Compound	Space group	Theory	Atomic volume [Å^3/atom]	experiment
rhombohedral Ca2PF	R-3m, no. 166	r²SCAN	20.9	-
cubic Rb3AlCl6	Fm-3m, no. 225	r²SCAN+rVV10	30.2	-
triclinic calcium triphosphide (CaP3)	P-1, no. 2	r²SCAN+rVV10	19.9	-
rhombohedral LiCr2WO6	R3, no. 146	r²SCAN	10.0	-
tetragonal NaAlSi	P4/nmm, no. 129	r²SCAN+rVV10	20.4	volume 21.03 Å³/atom (diffraction)
elpasolite Rb2NaBiF6	-	r²SCAN+rVV10	17.7	volume 18.24 Å³/atom (diffraction)
AsTeI	Pnma	r²SCAN+rVV10	31.8	-
orthorhombic thallous formate (TlHCO2)	Cmcm, no. 63	r²SCAN	19.1	-